First-principles data

Compound; Symmetry; System; Method; Result; expt.
tetragonal Pd₅O₂F₆; P-42m, #111; -; r2SCAN meta-GGA; "theoretical density 6.32 g/cm³; decomposition energy (negative if stable) 111 meV/atom; E_coh 3.47 eV/atom; Fermi-level density of states 0.27 per eV per atom"; -
triclinic Cs₂TaO₂F₅; P1, #1; -; r²SCAN+rVV10; "theoretical density 5.28 g/cm³; E_coh 5.00 eV/atom"; -
tetragonal Ce-Fe-Ni compound CeFe₈Ni₄; I4/mmm, #139; -; r2SCAN meta-GGA; "theoretical density 8.15 g/cm³; decomposition energy (negative if stable) 52 meV/atom; E_coh 4.69 eV/atom; Fermi-level density of states 0.72 per eV per atom"; -
tetragonal Zr-Ni-In compound Zr₂NiIn₈; P4/mmm, #123; ISPIN = 1; r2SCAN meta-GGA; formation energy from the elements -0.25 eV/atom; -
monoclinic Ba-Ni-In compound Ba₇NiIn₂; C2, #5; ISPIN = 1; r2SCAN meta-GGA; calculated band-gap energy 0.00 eV; -
tetragonal copper aluminum tin selenide CuAlSnSe₄; I-4, #82; -; HSEsol; atomic volume 24.4 Å³/atom; -
monoclinic sodium nickel oxide NaNi₂O₄; P2/m, #10; -; r²SCAN+U; calculated direct band gap 0.80 eV; -
FeS3; Im-3; -; DFT (PBE); atomic volume 15.5 Å³/atom; -
TlPO4; Cmcm; -; r²SCAN+rVV10; "theoretical density 6.44 g/cm³; decomposition energy (negative if stable) -35 meV/atom; E_coh 4.69 eV/atom"; -
SrLa2Zn3Sn3; P63/mcm; -; r2SCAN meta-GGA; net magnetization 0.08 Bohr magnetons per atom; -
TiAl2; Cmmm; -; r2SCAN meta-GGA; atomic volume 15.7 Å³/atom; volume = 16.09 Å³/atom (diffraction)
hexagonal V-Os compound VOs₂; P-6, #174; -; r2SCAN meta-GGA; net magnetization 0.00 Bohr magnetons per atom; -
monoclinic CdNH₃I₂; Cm, #8; -; optB86b-vdW; net magnetization 0.00 Bohr magnetons per atom; -
tetragonal La-Cd compound LaCd₂; I4/mmm, #139; -; a learned potential, on a structure that the potential relaxed and DFT didn't; "V_MLIP (MLIP-relaxed geometry, not DFT-relaxed) 25.96 Å³/atom; energy of formation ΔE_f from a machine-learned interatomic potential at the geometry optimized with that potential rather than DFT -0.275 eV/atom; MLP-predicted formation energy with respect to competing phases for a structure relaxed by the MLP only, without DFT 119 meV/atom"; -
triclinic Re₃CuTe₄Br₂; P-1, #2; -; r²SCAN+rVV10; "theoretical density 8.17 g/cm³; decomposition energy (negative if stable) 6 meV/atom; E_coh 4.37 eV/atom"; -
cubic rubidium hexachloroplatinate; Fm-3m, #225; -; HSE06 hybrid DFT; calculated band-gap energy 3.16 eV; -